Calculations on 1T-hafnium diselenide with PBE+D3(BJ) yield a mean atomic volume of 24.2 Å^3/atom.
With PET-OMat-S (machine-learned potential), we obtain for Ga₃Al₂N₅ [#160] a mean atomic volume of 11.3 Å^3/atom.
With rigid-ion Morse (force field), we obtain for SnZrBa₂O₆ [#123] (5 GPa) a mean atomic volume of 14.0 Å^3/atom.
With PBEsol, we obtain for In₂PAs [#115] (-0.5% (001) biaxial strain) a mean atomic volume of 26.5 Å^3/atom.
Calculations on PbSi₅C₃Ge₃ [#6] with PBEsol yield a mean atomic volume of 16.2 Å^3/atom.
Calculations on BaCaTi2O6 [Imm2] (-1% uniaxial strain along [100]) with rigid-ion Morse (force field) (remark: doubtful) yield a mean atomic volume of 12.1 Å^3/atom.
Calculations on FePd (iron palladium) [#221] with r2SCAN (remark: not the ground state) yield a mean atomic volume of 14.0 Å^3/atom.
Calculations on GeSiC₂ [#186] with PET-MAD-S 1.6 (machine-learned potential) yield a mean atomic volume of 11.1 Å^3/atom.
With SevenNet-l3i5 (machine-learned potential), we obtain for half-Heusler BiPdDy (remark: not the ground state) a mean atomic volume of 25.4 Å^3/atom.
With r2SCAN, we obtain for ZrTiSiGe [Pmmm] a mean atomic volume of 17.1 Å^3/atom.
With PBE+U, we obtain for Ni₂Co₃EuP₃ [#63] a mean atomic volume of 13.3 Å^3/atom.
With PET-OMAD-S (machine-learned potential), we obtain for GaIn₂Y₃N₆ [#99] a mean atomic volume of 13.1 Å^3/atom.
Calculations on WS₂ (tungsten disulfide) [#205] (1 GPa) with rev-vdW-DF2 yield a mean atomic volume of 17.0 Å^3/atom. In the lab, WS2 (R3m) at ambient pressure shows a volume of 17.74 Å³/atom (diffraction).
Calculations on B2NSb [R3m] with SevenNet-0 (machine-learned potential) (remark: doubtful: it relaxed to a cell whose proportions differ from the given one's by over 8%) yield a mean atomic volume of 11.4 Å^3/atom.
Calculations on Ga₃In₂N₅ [#160] with r2SCAN yield a mean atomic volume of 13.1 Å^3/atom.
With PBE+D3(BJ), we obtain for ZnPbSiS₄ [#160] (-1.5% (0001) biaxial strain) a mean atomic volume of 21.7 Å^3/atom.
With MS2, we obtain for ZrSi [F-43m] (at 12 GPa) a mean atomic volume of 24.3 Å^3/atom. Experimentally, ZrSi (Cmcm) at ambient pressure has a volume of 17.49 Å³/atom (diffraction).
With MACE-MPA-0 (machine-learned potential), we obtain for Ta3SnS6 [P63/mcm] a mean atomic volume of 21.6 Å^3/atom.
Calculations on Al₂GaBP₄ [#6] (+2% (001) biaxial strain) with PBE yield a mean atomic volume of 18.8 Å^3/atom.
Calculations on Bi₂V₃Sc₃ [#38] (2 GPa) with optB88-vdW (remark: doubtful) yield a mean atomic volume of 19.7 Å^3/atom.
With SevenNet-0 (machine-learned potential), we obtain for Ta4O5S5 [P-1] a mean atomic volume of 23.5 Å^3/atom.
With r2SCAN, we obtain for MgCd2BeS4 [P3m1] a mean atomic volume of 22.0 Å^3/atom.
Calculations on Sc2In [P63/mmc] (-2.4% biaxial strain in the (10-10) plane) with PET-OMAD-S (machine-learned potential) yield a mean atomic volume of 21.6 Å^3/atom.
With PBEsol, we obtain for In₃PAs₂ [#156] a mean atomic volume of 27.3 Å^3/atom.
Calculations on CuCdPdEu [#216] with MACE-MPA-0 (machine-learned potential) yield a mean atomic volume of 20.9 Å^3/atom.
Calculations on Ti₃CN₂ [#71] with PET-OMAD-S (machine-learned potential) yield a mean atomic volume of 9.5 Å^3/atom.
Calculations on Al₅Mo [#167] with MACE-MPA-0 (machine-learned potential) yield a mean atomic volume of 15.2 Å^3/atom. As measured, it has a volume of 15.47 Å³/atom (diffraction).
Calculations on Cr₃B₄ [#71] (+3% (100) biaxial strain) with PET-MAD-S 1.6 (machine-learned potential) yield a mean atomic volume of 8.2 Å^3/atom. When unstrained Cr3B4 (Immm) is measured, the volume is 8.20 Å³/atom (diffraction).
With PBEsol, we obtain for AgNbO₃ (silver niobate) [#161] a mean atomic volume of 12.0 Å^3/atom. Experimentally, AgNbO3 (Pbcm) has a volume of 12.15 Å³/atom (292 K, diffraction).
Calculations on PbGeO₂ [#129] with LDA yield a mean atomic volume of 15.9 Å^3/atom.
With optB88-vdW, we obtain for HgMgI₄ [#115] (+0.75% (001) biaxial strain) a mean atomic volume of 40.7 Å^3/atom.
With PBE+D3+SOC, we obtain for PSb [R3m] a mean atomic volume of 23.1 Å^3/atom.